Task: estimate the DFT (PBE) result for YInN2 (P3m1, No. 156).
Answer: theoretical electronic band gap 1.37 eV

Q: What does DFT (PBEsol) give for Y8O8STe3 (P4/mmm) (at 8 GPa)?
A: The relative volume change is -7.529 %.

Task: estimate the PBE+D4 result for CdCl2 (R-3m) (+1.5% biaxial strain in the (0001) plane).
Answer: theoretical min. direct gap 3.383 eV
When unstrained CdCl2 (R-3m) is measured, the band gap is 6.4 eV (single crystal, near-normal-incidence reflectance).

Task: estimate the DFT (PBEsol) result for phoenicochroite (CrPb2O5) (ε_[100] = +1.6%, uniaxial) (remark: without LO-TO splitting).
Answer: highest phonon wavenumber at q = 0 (without LO–TO splitting) 889 cm⁻¹

Q: What does DFT (PBE) give for ScYN2 (P4/mmm, No. 123)?
A: The ΔHf is -1.74 eV atom⁻¹.

Task: estimate the DFT (r2SCAN) result for ordered Mg0.5Zn2.5Sb2 (P-42m, No. 111) (at a pressure of 4.5 GPa) (remark: doubtful).
Answer: density of states within about 0.2 eV of the Fermi energy 0.140 states/eV per atom

Task: estimate the PBE+D3(BJ) result for BeZnSeTe (Pmm2, No. 25) (+3.6% equibiaxial strain in (100)).
Answer: average volume per atom 23.7 Å³ per atom

Q: What does PW91 give for Pd (Fm-3m) (-3% biaxial strain in the (001) plane, other dimensions held)?
A: The theoretical electronic band gap is 0.00 eV.
Measurements on unstrained Pd (Fm-3m) find a band gap of 0 eV (a metal, no gap).

Task: estimate the PET-OMAD-S (machine-learned potential) result for SnGeTe2 (Imma).
Answer: average volume per atom 28.3 Å³ per atom

Q: What does MACE-MPA-0 (machine-learned potential) give for Zr3Co2Ni2Si5 (Pmm2, No. 25)?
A: The ΔHf is -0.50 eV atom⁻¹.

Q: What does DFT (r2SCAN) give for SrCaTi2O6 (Cmmm) (-1% biaxial strain in the (001) plane)?
A: The a-axis lattice constant is 7.584 Å, the b lattice parameter is 7.670 Å, the cell parameter along the c axis is 3.938 Å, the ρ_calc is 4.632 g cm⁻³, the avg. NN distance rNN is 2.057 Å and the smallest first-neighbour distance of oxygen is 1.922 Å.

Q: What does DFT (PBE) give for AgSbSeTe (P3m1, No. 156) (-2% equibiaxial strain in (0001))?
A: The a-axis lattice constant is 4.151 Å, the cell parameter along the c axis is 7.066 Å, the ρ_calc is 6.871 g cm⁻³, the avg. NN distance rNN is 2.934 Å, the smallest first-neighbour distance of selenium is 2.901 Å and the maximum first-shell bond length around selenium is 2.939 Å.

Q: What does LAK give for ordered WSi0.5Ge0.5 (C2/m, No. 12)?
A: The average volume per atom is 15.1 Å³ per atom.

Task: estimate the DFT (PBE) result for AgCuCd (Imma).
Answer: density of states within about 0.2 eV of the Fermi energy 0.341 states/eV per atom

Q: What does DFT (PBE) give for Nb2O5 (I4/mmm, No. 139)?
A: The average volume per atom is 19.2 Å³ per atom.
In experiments on Nb2O5 (C2/c), the volume is 11.91 Å³/atom (diffraction).

Task: estimate the DFT (PBE) result for ordered K0.8Na0.2Cl (I4/mmm, No. 139) (at a pressure of 4 GPa).
Answer: ρ_calc 2.266 g cm⁻³, avg. NN distance rNN 2.892 Å and shortest interatomic distance involving Na 2.765 Å

Q: What does DFT-LDA give for In2GaAlO6 (P-6m2, No. 187)?
A: The average volume per atom is 11.0 Å³ per atom.

Task: estimate the DFT (PBE) result for Mn5Pt2Pd3 (P2/m) (+1.2% biaxial strain in the (010) plane).
Answer: maximum first-shell bond length around platinum 3.024 Å and out-of-plane strain ε⊥ for the (010) orientation -1.088 %

Task: estimate the DFT (PBE) result for ordered In0.5Al0.5N (P3m1, No. 156) (-2% equibiaxial strain in (0001)).
Answer: lowest ω_opt(Γ) (< 0 if imaginary) 139.1 cm⁻¹

Q: What does PET-OMat-S (machine-learned potential) give for L12 AgPt3 (ε_[001] = -4.5%, uniaxial)?
A: The average volume per atom is 15.9 Å³ per atom.
In experiments on unstrained AgPt3 (Pm-3m), the volume is 14.83 Å³/atom (diffraction).

Q: What does PBE+D3(BJ) give for BiSbTe3 (Cm, No. 8)?
A: The average volume per atom is 31.8 Å³ per atom.

Q: What does DFT (PBE) give for CoFeB2 (Amm2, No. 38)?
A: The total magnetic moment per atom is 0.20 μB/atom.

Q: What does DFT (PBE) give for PtCo2Ni (P3m1, No. 156)?
A: The density of states within about 0.2 eV of the Fermi energy is 0.871 states/eV per atom, the average band velocity magnitude at EF is 3.587 10⁵ m/s, the spin polarisation near the Fermi level is -60.46 % and the largest local spin magnetic moment μ_spin is 1.761 Bohr magnetons.

Q: What does DFT (PBEsol) give for ZrTi2VSi4 (Pmmm, No. 47)?
A: The average volume per atom is 14.6 Å³ per atom.